* BiLuO₃ (space group #161): PBEsol+D3(BJ) Voigt–Reuss–Hill shear modulus 46.46 GPa, E_VRH 123.9 GPa, single-crystal elastic constant C11 230.8 GPa, single-crystal elastic constant C12 139.7 GPa, single-crystal elastic constant C13 84.14 GPa, single-crystal elastic constant C33 127.2 GPa
* ScZn5 (space group P6/mmm): GGA-PBEsol electronic density of states near the Fermi level (within about 0.2 eV) 0.367 states/eV per atom
* CuNiSr₂ (space group #194): GGA-PBEsol frequency of the lowest Γ-point optical mode (negative values denote imaginary frequencies) 15.54 cm⁻¹
* Ag₃LaSi₂Zn (space group #38): SevenNet-l3i5 (machine-learned potential) frequency of the lowest Γ-point optical mode (negative values denote imaginary frequencies) 61.27 cm⁻¹
* Cd₂S₂TeZn (space group #156), +0.75% [1-100] uniaxial strain: r²SCAN ⟨ε⊥⟩ -0.246 %
* S₂SeTeZr₂ (space group #26): MACE-MPA-0 (machine-learned potential) (remark: doubtful: it includes the strain energy of another functional's geometry) formation energy per atom -1.29 eV per atom
* In₂LuMgPd₄ (space group #166): MACE-MPA-0 (machine-learned potential) bulk modulus B0 100 GPa
* Al₂Ni₄ScZr (space group #187): r²SCAN bulk modulus B0 143 GPa
* Fe₂Mn₃Ni₂ (space group #44), at a pressure of 15 GPa: GGA-PBEsol (remark: doubtful) net magnetic moment μ 0.19 Bohr magnetons per atom
* CoCuNi₄W₂ (space group #123): SevenNet-0 (machine-learned potential) (remark: without LO-TO splitting) maximum zone-center phonon frequency (no LO-TO splitting) 234 cm⁻¹
* Fe₂InSi (space group #123), ferromagnetic (110) sheets with alternating magnetization: HISS electronic density of states near the Fermi level (within about 0.4 eV) 0.485 states/eV per atom, maximum spin magnetic moment on a single atom 2.337 Bohr magnetons
* GeInP (space group #156): PET-OMAD-S (machine-learned potential) formation energy per atom 0.00 eV per atom
* Cu₃Zn₄ (space group #139): HSE (remark: doubtful: it relaxed to a cell whose proportions differ from the given one's by over 8%) formation energy per atom -0.08 eV per atom
* AgCoCu2Al6 (space group P3m1): WC electronic density of states near the Fermi level (within about 0.2 eV) 0.204 states/eV per atom
* MnO₂ (manganese dioxide) (space group #58), under biaxial strain of +1% in the (001) plane: PET-OMat-S (machine-learned potential) volume 9.9 Å³ per atom [experimental value: unstrained MnO2 (P42/mnm): volume = 9.25 Å³/atom (diffraction)]
* Co₂FeNi (space group #119), ε_biax = +1.6% in the (001) plane, all other strains zero: r²SCAN mean biaxial stress (tension positive) 6.077 GPa